Calculations on HgZnS2 (P3m1) with RPBE (remark: doubtful: it includes the strain energy of another functional's geometry) yield a formation energy of -0.3 eV/atom.
With PET-OMat-S (machine-learned potential), we obtain for NiRu3Si8 (Pm-3m) a formation energy of -0.3 eV/atom.
Calculations on orthorhombic ordered Si₀.₅Sn₀.₅ (Pmma, No. 51) with SevenNet-l3i5+D3(BJ) (machine-learned potential) yield a formation energy of 0.1 eV/atom.
Calculations on Pt4O4Se3S (P3m1) with rVV10 yield a formation energy of -0.4 eV/atom.
Calculations on hexagonal O₆TiZr₅ (P6̄, No. 174) with PBE yield a formation energy of -2.6 eV/atom.
Calculations on orthorhombic Cr₂Si₆Ti (C222, No. 21) with PBE yield a formation energy of -0.4 eV/atom.
Calculations on an ultrathin sheet of monoclinic NbTe₄W (Cm, No. 8) (1 layer) with vdW-DF-cx (remark: doubtful: it includes the strain energy of another functional's geometry) yield a formation energy of -0.1 eV/atom.
With r2SCAN, we obtain for tetragonal CrMoO₁₂TeW (P4, No. 75) (remark: doubtful: it includes the strain energy of another functional's geometry) a formation energy of -1.6 eV/atom.
With PBEsol+D3, we obtain for an ultrathin sheet of rhombohedral cadmium dichloride (R3̄m, No. 166) (1 layer) a formation energy of -1.2 eV/atom.
Calculations on monoclinic STe₂Zn₃ (Cm, No. 8) with PET-MAD-S 1.6 (machine-learned potential) yield a formation energy of -0.7 eV/atom.
With PBE+D3, we obtain for monoclinic AsBa₄Bi₂PZn₂ (Cm, No. 8) (remark: doubtful: it includes the strain energy of another functional's geometry) a formation energy of -0.8 eV/atom.
Calculations on an ultrathin sheet of monoclinic BiSbSeTe₂ (P2₁/m, No. 11) (1 layer) with r2SCAN+rVV10 (remark: doubtful: it includes the strain energy of another functional's geometry) yield a formation energy of -0.2 eV/atom.
As measured, AuBr (phase not stated) has a formation enthalpy of -3.34 kcal/mol, or -0.0724 eV/atom (298.15 K). Calculations on I-aurous bromide with PBE yield a formation energy of -0.2 eV/atom.
Experiment gives NiZr (Cmcm) a formation enthalpy of -101 kJ/mol (give or take 0.016, by direct synthesis calorimetry). With r2SCAN, we obtain for CrB-type NiZr (remark: doubtful: it includes the strain energy of another functional's geometry) a formation energy of -0.5 eV/atom.
Calculations on an ultrathin sheet of Mo₃S₄Se₂ with PET-OMat-S (machine-learned potential) yield a formation energy of -0.8 eV/atom.
As measured, GeO2 (hexagonal, α-quartz type, P3121) has a formation enthalpy of -1.912 eV/atom (298 K). Calculations on cristobalite-type germanium(IV) oxide (P4₁2₁2, No. 92) with MACE-MPA-0 (machine-learned potential) yield a formation energy of -1.8 eV/atom.